{"compound": "K2ZnO2", "space_group": "#72", "method": "DD-RSH-CAM with spin-orbit coupling", "calculated band gap [eV]": 5.7}
{"compound": "Ba2YO3F", "space_group": "#129", "method": "TASK", "calculated band gap [eV]": 5.2}
{"compound": "PbMg(BO3)2", "space_group": "R-3", "system": "start: r²SCAN", "method": "GW (G₀W₀@r2SCAN)", "calculated band gap [eV]": 4.3}
{"compound": "TiOBr", "space_group": "Pmmn", "method": "HSE06+D3", "calculated band gap [eV]": 2.1}
{"compound": "K2CdP2O7", "space_group": "#5", "method": "r²SCAN", "calculated band gap [eV]": 4.4}
{"compound": "NaCaBiCl6", "space_group": "#149", "method": "r2SCAN+rVV10", "calculated band gap [eV]": 4.2}
{"compound": "SrCu2GeS4", "space_group": "I222", "method": "r²SCAN", "calculated band gap [eV]": 0.6, "observed": "SrCu2GeS4 (trigonal): band gap = 2.8 eV"}
{"compound": "Bi2O2Te", "space_group": "#139", "method": "HSE", "calculated band gap [eV]": 0.3}
{"compound": "cubic perovskite KTaO3", "method": "G0W0 with spin-orbit coupling", "calculated band gap [eV]": 3.8, "observed": "band gap = 3.6 eV (perovskite)"}
{"compound": "K2Pt(NO2)3Cl3", "space_group": "#11", "method": "HSE", "calculated band gap [eV]": 4.1}
{"compound": "Ba2Bi2O5", "space_group": "#14", "method": "r2SCAN+rVV10", "calculated band gap [eV]": 2.2}
{"compound": "NaThHf2Pd5", "space_group": "#129", "method": "r2SCAN+rVV10", "calculated band gap [eV]": 0.0}
{"compound": "LaErCl6", "space_group": "#147", "method": "HSE", "remark": "4f levels left out", "calculated band gap [eV]": 5.5}
{"compound": "Sc3AlO6", "space_group": "#148", "method": "HSE", "calculated band gap [eV]": 6.3}
{"compound": "chalcopyrite AgInTe2", "method": "r2SCANh", "calculated band gap [eV]": 1.1, "observed": "band gap = 0.96 eV"}
{"compound": "LiReAl", "space_group": "#129", "method": "r2SCAN+rVV10", "calculated band gap [eV]": 0.0}